Calculated properties

According to SevenNet-0 (machine-learned potential), CdMg2O4Zn (P-4m2, No. 115) (uniaxial [001] strain of +1%) has a V/N of 13.4 Å³ per atom.
At the HSE level, RhSn2 (I4/mcm) (+1% biaxial strain in the (110) plane) shows a lowest optical-branch frequency at the BZ center (negative for an imaginary mode) of 93.94 1/cm.
At the HSE level, MnTi3 (Immm, No. 71) shows a V/N of 15.1 Å³ per atom.
At the BEEF-vdW level, OsSiZr (P-62m, No. 189) shows a V/N of 16.1 Å³ per atom.
At the DFT-LDA level, NaO (Immm) shows a hole effective mass (harmonic mean over directions) of 2.583 m₀.
At the GFN1-xTB (tight binding) level, Al4As2InP3 (Imm2, No. 44) ((001) in-plane biaxial strain of -3.6%, no out-of-plane cell relaxation) shows an energy relative to the unstrained structure of 29.64 meV/atom and a mean in-plane stress σ∥ (positive = tensile) of -6.468 GPa.
According to r²SCAN, Ba2BiLaO6 (C2/m, No. 12) has a cell length a of 10.71 Å, a b of 6.204 Å, a c of 6.270 Å, a ρ_calc of 6.999 g/cm³, a mean nearest-neighbour distance of 2.257 Å and an angle β between the conventional lattice vectors a and c of 125.1 deg.
At the r²SCAN level, Hf3PdRu2 (P4/mmm, No. 123) shows a density of states within about 0.2 eV of the Fermi energy of 0.565 states/eV per atom, a direction-averaged Drude plasma frequency of 4.692 eV, an intraband plasma frequency ωp (E ∥ ab) of 4.394 eV, a Drude plasma energy ħω_p along the c axis of 5.238 eV, a ρ0λ averaged over transport directions of 11.62 10⁻¹⁶ Ω m² and a basal-plane ρλ of 13.03 10⁻¹⁶ Ω m².
According to DFT-LDA, CaSe3Sn2 (Immm, No. 71) (sheared by +1.5% between the [001] and [010] axes) (remark: without LO-TO splitting) has a maximum zone-center phonon frequency (no LO-TO splitting) of 198 1/cm.
At the GGA-PBEsol level, Ba4O12PbZr3 (Im-3m, No. 229) (uniaxial [111] strain of -0.8%) shows an energy relative to the unstrained structure of 0.602 meV/atom and a σ (uniaxial, tension positive) of -1.629 GPa.
According to PET-OMAD-S (machine-learned potential), BiIrTi (F-43m, No. 216) has a vL (polycrystal) of 3.648 km/s, a S-wave velocity of the polycrystalline material of 1.533 km/s and a ΘD (elastic) of 189.4 K.
According to r²SCAN+rVV10, MnNiRhTa (I-4m2, No. 119) (remark: not the ground state) has a density of states within about 0.2 eV of the Fermi energy of 0.651 states/eV per atom, an avg. Fermi velocity vF of 3.590 10⁵ m/s, a degree of spin polarisation around EF of -40.68 % and a maximum local spin moment of 3.622 Bohr magnetons.
According to WC, antiperovskite Sr3NSb (Pm-3m) has a calculated direct band gap of 0.269 eV. Experimentally, Sr3NSb (Pm-3m) has a band gap of 1.15 eV (powder, diffuse reflectance).
At the r²SCAN level, Ba2SrCaC4O12 (Pm) (remark: doubtful) shows a me* of 0.99 m₀.
At the mTASK level, BeTe (P42/mnm, No. 136) shows a calculated electronic band gap of 3.34 eV. In experiments on BeTe (F-43m), the band gap is 2.8 eV.
According to SOGGA11, AsBaBiCaO6 (R3, No. 146) (in the unit cell of BaCaBiSbO6) has a direction-averaged optical dielectric constant of 5.520, a zero-frequency electronic refractive index (directional average) of 2.349 and an optical birefringence (extraordinary minus ordinary) of -0.112.
According to r²SCAN, K2O6OsSr (Fm-3m, No. 225) (remark: without LO-TO splitting) has a maximum zone-center phonon frequency (no LO-TO splitting) of 865 1/cm.
According to HSE, CSi2Ta2Y (P4/mmm, No. 123) has a density of states within about 0.2 eV of the Fermi energy of 0.369 states/eV per atom.
At the SevenNet-l3i5 (machine-learned potential) level, HfSe (P-6m2, No. 187) shows a formation enthalpy of -1.16 eV per atom.
According to DFT-LDA, Cr3N (P6322, No. 182) has a calculated electronic band gap of 0.00 eV.
According to r²SCAN, Ga2InSn (Fm-3m, No. 225) has a formation enthalpy of 0.16 eV per atom.
At the r²SCAN level, HRbS (Cmcm, No. 63) (biaxially strained by -2% in the (001) plane) shows a longest S–neighbour distance in the first coordination sphere of 1.347 Å and a relative change in the (001) interplanar spacing of 1.399 %.
At the PET-OMAD-S (machine-learned potential) level, TaMo3CN (Imm2) shows a polycrystalline shear modulus in the Voigt-Reuss-Hill approximation of 126.3 GPa, a modulus of elasticity (Hill average) of 326.6 GPa, a Voigt-Reuss-Hill Poisson ratio ν_VRH of 0.293, a vL (polycrystal) of 6.228 km/s, a S-wave velocity of the polycrystalline material of 3.371 km/s and a ΘD (elastic) of 484.9 K.
According to PET-MAD-S 1.6 (machine-learned potential), Al3AsPSb (P3m1, No. 156) has a C44 of 33.45 GPa, a Voigt-Reuss-Hill Poisson ratio ν_VRH of 0.264, a Vickers hardness (empirical model) of 5.440 GPa, a vL (polycrystal) of 5.641 km/s, a S-wave velocity of the polycrystalline material of 3.193 km/s and a ΘD (elastic) of 365.6 K.